PBEsol+D3 gives Cd6SeS5 (space group P31m, #157) a formation energy of -0.69 eV per atom. r²SCAN+rVV10 predicts that barium iron niobate (space group P4/mmm, #123) (remark: not the ground state) has a density of states within about 0.4 eV of the Fermi level of 0.114 states/eV per atom, a spin polarisation near the Fermi level of -36.71 % and a largest spin moment on one atom of 3.770 μB. PET-OMat-S (machine-learned potential) gives the (010) Sn2SiGe3 surface (space group Cm, #8) (H-capped slab of thickness 4.3 Å) a surface energy relative to the bulk and H2 molecules of 0.243 J/m². GGA-PBE gives a neutral Ge vacancy in Si2GeSn (space group Pmm2) (under -2.4% of biaxial strain in the (001) plane ({001} on the underlying tetragonal axes), 32-atom cell) a mean outward shift of the defect site's first shell of neighbours of -0.324 Å and a largest shift of a host atom of 0.492 Å. PW91 predicts that a freestanding sheet of Ge6TeS5 has a formation energy of -0.20 eV per atom. GGA-PBEsol gives a neutral In vacancy in InGaAl2N4 (space group P-42m, #111) (32-atom host supercell) a mean outward shift of the defect site's first shell of neighbours of 0.039 Å and a largest shift of a host atom of 0.046 Å. r²SCAN predicts that the (010) Ti2CN surface (space group Cmmm, #65) (thickness t = 17.0 Å) has a density of states within about 0.2 eV of the Fermi level of 0.276 states/eV per atom. r²SCAN predicts that the neutral H interstitial in zinc silicate phase II (28-atom host supercell, chemical potentials taken from the elemental phases) (remark: doubtful: it includes the strain energy of another functional's geometry) has a formation energy of 2.40 eV. GGA-PBE gives Pt2Mo-type VNi2 (space group Immm) a volume of 11.5 Å³ per atom. Experimentally, it has a volume of 11.57 Å³/atom (diffraction). GGA-PBE predicts that TaMoCo6 (space group P4/mmm) has a lattice constant a of 3.609 Å and a lattice constant c of 7.222 Å. GGA-PBEsol gives Al6GaBP8 (space group F-43m, #216) a volume of 19.2 Å³ per atom. r²SCAN gives a neutral Ni vacancy in hexagonal perovskite rubidium nickel chloride (30-atom host supercell) a net spin moment of the cell of 7.998 μB and a largest spin moment on one atom of 1.545 μB. HSEsol gives the (001) face of iridarsenite (iridium diarsenide) (thickness t = 11.4 Å) a work function of 4.95 eV. DFT-LDA gives the (100) In2GaN3 surface (space group Cmc2_1, #36) (thickness t = 10.4 Å) an electron affinity of 4.88 eV. HSE06@PBE gives a freestanding sheet of BiSbTe3 (space group P2_1/m, #11) (2 ML) a calculated band gap of 0.71 eV. GGA-PBE gives the (11-20) TaNbN2 surface (space group P-6m2, #187) (thickness t = 5.9 Å) a work function of 3.94 eV. PBE+D3(BJ) predicts that a freestanding sheet of gallium(II) sulfide (space group P6_3mc, #186) (2 ML) has an electron affinity of 3.87 eV. r²SCAN predicts that the (11-20) magnesium silicon nitride surface (space group P3m1, #156) (thickness t = 6.2 Å) has an electron affinity of 2.91 eV. GGA-PBE gives a neutral In interstitial in In5P3AsSb (space group Cm) (30-atom cell, from the pure elements) a formation energy of 2.03 eV. PET-OMAD-S+D3(BJ) (machine-learned potential) predicts that SnGeSb4Se8 (space group Cm, #8) has a formation energy of -0.27 eV per atom. HSE06@PBE gives LiYNCl (space group R3m, #160) a calculated band gap of 4.78 eV. PBE+U+D3(BJ) gives the (100) surface of Mg3Zn2HgO6 (space group C2) (14.7 Å film) an ionization potential of 6.02 eV. r²SCAN predicts that a neutral Sb vacancy in La5Sb3 (space group P63/mcm) (32-atom cell) has a density of states within about 0.4 eV of the Fermi level of 1.026 states/eV per atom. PET-OMat-S (machine-learned potential) gives the (100) Cd5SSe4 surface (space group Imm2, #44) (thickness t = 6.5 Å) a surface energy of 0.30 J/m².